formula, space group, case, theory, remark, result, measured
La4AlGa3O12, #2, -, r2SCAN+rVV10, -, atomic volume 11.5 Å³/atom, -
MgZn5O6, #21, biaxially strained by -0.8% in the (010) plane, r2SCAN, -, a 4.520 Å; b lattice parameter 13.83 Å; lattice constant c 4.532 Å; mass density 5.241 g/cc; average nearest-neighbour interatomic distance 1.967 Å; minimum first-shell distance around O 1.958 Å, -
Rb2LaReN4, #82, at the lattice parameters of K2LaReN4, HSE06, doubtful: it relaxed to a cell whose proportions differ from the given one's by over 8%, calculated Eg 3.10 eV, -
MnCdZn2, #139, -, LDA, -, magnetic moment 0.00 Bohr magnetons per atom, -
NaLiB2C2, #187, uniaxial strain ε = +1% along [0001], r2SCAN, -, atomic volume 8.6 Å³/atom, -
Nb2Ru3, I4/mmm, -, rMS-RPBEl, doubtful: it includes the strain energy of another functional's geometry, heat of formation -0.15 eV per atom, -
Zr2ZnAl, #47, -, GAM, -, bulk modulus K 108 GPa, -
YAgSSe, #4, P = 8 GPa, AM05, -, calculated Eg^dir 0.820 eV, -
SrCuO2, Cmcm, -, WC, -, calculated Eg 0.00 eV, "optical gap 1.42 eV (roughly, for light polarised along the Cu–O chains, at 300 K, by optical absorption and photoreflectance, on a single crystal)"
Rb3K2LiAs2, R-3m, -, AM05, doubtful: it includes the strain energy of another functional's geometry, heat of formation -0.30 eV per atom, -
1T''-VTe2, C2/m, -1% biaxial strain in the (010) plane, BEEF-vdW, -, atomic volume 25.3 Å³/atom, -
YZrCo2, #123, -, PBEsol, -, atomic volume 16.7 Å³/atom, -
Dy2S2Te, #139, -, PET-OMat-S (machine-learned potential), -, atomic volume 27.2 Å³/atom, -
carbon, #12, -, PET-OMAD-S (machine-learned potential), -, atomic volume 6.0 Å³/atom, C (Fd-3m): volume 5.67 Å³/atom (diffraction)
ZrMnIrGe, #216, -, HSE06, -, heat of formation -0.27 eV per atom, -
La3Y2LuO9, #156, biaxially strained by -1.5% in the (10-10) plane, CHGNet 0.3.0 (machine-learned potential), -, "strain-induced change in total energy 0.600 meV atom⁻¹; average in-plane normal stress (+ tensile, − compressive) -0.657 GPa", -
Ti3TaCd2C2, P3m1, on the lattice of Ti3TaIn2C2, PET-MAD-S 1.6 (machine-learned potential), -, bulk modulus K 129 GPa, -
MgZn6S6Se, #160, biaxially strained by +2% in the (0001) plane, PET-OMat-S+D3(BJ) (machine-learned potential), -, atomic volume 20.8 Å³/atom, -
Ag3TeSe4, C2/m, -, PET-OMAD-S (machine-learned potential), -, heat of formation -0.04 eV per atom, -
Rh3Ni3Ru2Al8, #123, biaxially strained by -0.5% in the (001) plane, r2SCAN+SOC, -, atomic volume 12.6 Å³/atom, -
YCu2Sn2, #129, biaxially strained by -1% in the (001) plane, HSE12s, -, calculated Eg 0.00 eV, -
β-brass (CuZn), -, biaxially strained by -0.75% in the (111) plane, PET-OMAD-S (machine-learned potential), -, lowest zone-centre optic mode frequency (negative when imaginary) 202.4 cm⁻¹, -
Ni2S3, R-3m, at 4.5 GPa, r2SCAN+rVV10, -, a 3.334 Å; lattice constant c 43.97 Å; mass density 5.028 g/cc; average nearest-neighbour interatomic distance 2.197 Å, -
HfWSe4, #10, -, r2SCAN+rVV10, -, minimum first-shell distance around Hf 2.637 Å; longest Hf–X distance (X = first-shell neighbor) 2.641 Å, -